Q: What does PBEsol give for manganese titanate in No. 161 ((0001) plane strained biaxially by -0.75%)?
A: The magnetic moment per atom is 0.0 μ_B/atom.

Task: estimate the HSE06 result for Ti<sub>2</sub>NbVO<sub>8</sub> in No. 47.
Answer: magnetic moment per atom 0.2 μ_B/atom

Q: What does LDA give for LiFe<sub>6</sub>P<sub>4</sub> in No. 187 (remark: doubtful: it relaxed to a cell whose proportions differ from the given one's by over 8%)?
A: The magnetic moment per atom is 0.0 μ_B/atom.

Q: What does PBE+D3(BJ) give for SbVSe4 in P-6m2 (-1% biaxial strain in the (0001) plane)?
A: The magnetic moment per atom is 0.2 μ_B/atom.

Task: estimate the LDA result for SrFeO<sub>2</sub> in No. 123 (↑↓↑↓ spin stacking of (110) planes).
Answer: magnetic moment per atom 0.0 μ_B/atom

Task: estimate the PBE result for L12-ordered Fe<sub>3</sub>Pt.
Answer: magnetic moment per atom 2.1 μ_B/atom
In experiments on it, the saturation moment per atom is 2.2 μB (Cu3Au (L1_2) type, ordered, extrapolated to 0 K, magnetization).

Q: What does PBE give for MnRh<sub>2</sub>Ge in No. 225 (cell parameters taken from MnCo<sub>2</sub>Ge)?
A: The magnetic moment per atom is 1.1 μ_B/atom.
Experimentally, unstrained MnRh2Ge (L21, Fm-3m) has a saturation moment per atom of 1.07 μB (spontaneous magnetisation at 4.2 or 5 K).

Q: What does WC give for layered LiNiO2 in R-3m (+1.6% biaxial strain in the (0001) plane)?
A: The magnetic moment per atom is 0.2 μ_B/atom.

Task: estimate the r2SCAN+rVV10 result for MnFeTe2 in P-3m1 (-1% biaxial strain in the (0001) plane).
Answer: magnetic moment per atom 1.3 μ_B/atom

Task: estimate the PBEsol result for B20-type manganese monogermanide ((001) plane strained biaxially by +0.75%).
Answer: magnetic moment per atom 1.0 μ_B/atom
In experiments on unstrained MnGe (cubic B20 (FeSi type), P213), the saturation moment per atom is 1 μB (ceramic, high-field magnetisation).

Q: What does PBEsol give for Pd<sub>3</sub>Fe in No. 123 (remark: not the ground state)?
A: The magnetic moment per atom is 0.0 μ_B/atom.
In the lab, Pd3Fe (Pm-3m) shows a saturation moment per atom of 1.147 μB (experimental moment per unit cell).

Q: What does revPBE give for MnFeAuAl in No. 216?
A: The magnetic moment per atom is 1.2 μ_B/atom.

Q: What does r2SCAN+rVV10 give for LaGd<sub>3</sub>S<sub>6</sub> in No. 156?
A: The magnetic moment per atom is 2.1 μ_B/atom.

Q: What does PBEsol give for YTi<sub>4</sub>Cu<sub>3</sub>O<sub>12</sub> in No. 204 (uniaxially strained by +0.8% along [111])?
A: The magnetic moment per atom is 0.0 μ_B/atom.

Task: estimate the r2SCAN result for Co<sub>3</sub>NiFe<sub>4</sub> in No. 229.
Answer: magnetic moment per atom 2.3 μ_B/atom

Task: estimate the PBE result for LuFeTe3 in Pm-3m (remark: doubtful).
Answer: magnetic moment per atom 0.5 μ_B/atom

Task: estimate the PBE+U result for GdNi2Ga9 in P6/mmm.
Answer: magnetic moment per atom 0.6 μ_B/atom

Q: What does r2SCAN give for TiWCo<sub>4</sub> in No. 166?
A: The magnetic moment per atom is 1.0 μ_B/atom.

Q: What does PBE+U give for Ni<sub>2</sub>Ta<sub>2</sub>O<sub>7</sub> in No. 46?
A: The magnetic moment per atom is 0.0 μ_B/atom.

Task: estimate the RPBE result for Zr<sub>2</sub>VIr<sub>3</sub>Si<sub>3</sub> in No. 38.
Answer: magnetic moment per atom 0.2 μ_B/atom

Q: What does PBEsol give for Cs<sub>2</sub>TlFeF<sub>6</sub> in No. 225?
A: The magnetic moment per atom is 0.5 μ_B/atom.

Q: What does PBE+U give for NiRhF<sub>5</sub> in No. 63?
A: The magnetic moment per atom is 0.0 μ_B/atom.

Task: estimate the PBE result for NiPd in No. 129.
Answer: magnetic moment per atom 0.5 μ_B/atom

Q: What does r2SCAN give for MnFe2 in P-3m1?
A: The magnetic moment per atom is 1.9 μ_B/atom.